Simulation summary

When Mg3Ru2 (P4132) is calculated with r²SCAN, from the Fermi surface, the mean intraband plasma frequency is 2.13 eV. When η2-CuAl (C2/m) is calculated with r²SCAN, from the Fermi surface, the mean intraband plasma frequency is 6.71 eV. We ran r²SCAN, from the Fermi surface on Mg4PdCu (I422) and found that its mean intraband plasma frequency is 6.71 eV. We ran r²SCAN, from the Fermi surface on D8m Mo5Si3 and found that its mean intraband plasma frequency is 3.41 eV. We ran r²SCAN, from the Fermi surface on hexagonal MgB2 and found that its mean intraband plasma frequency is 7.13 eV. Measurements on MgB2 (P6/mmm) find a plasma energy of 6.3 eV (in the basal plane, 295 K, ellipsometry and reflectivity). We ran r²SCAN+rVV10, from the Fermi surface on PdAgTl intermetallic (P6_3/mmc, No. 194) and found that its mean intraband plasma frequency is 7.43 eV. When ScHf intermetallic (Pmma, No. 51) is calculated with r²SCAN, from the Fermi surface, the mean intraband plasma frequency is 3.04 eV. We ran r²SCAN, from the Fermi surface on titanium arsenide (Ti5As3) (Pnma, No. 62) and found that its mean intraband plasma frequency is 1.63 eV. When Pd2AsSe (P-6m2, No. 187) is calculated with r²SCAN+rVV10, from the Fermi surface, the mean intraband plasma frequency is 5.55 eV. When BaCd intermetallic (Cmcm, No. 63) is calculated with r²SCAN+rVV10, from the Fermi surface, the mean intraband plasma frequency is 2.85 eV. We ran r²SCAN, from the Fermi surface on ZrMoGe (Pnma) and found that its mean intraband plasma frequency is 2.98 eV. We ran r²SCAN, from the Fermi surface on barium tantalum oxide (Ba3TaO6) (C2/m, No. 12) and found that its mean intraband plasma frequency is 0.78 eV.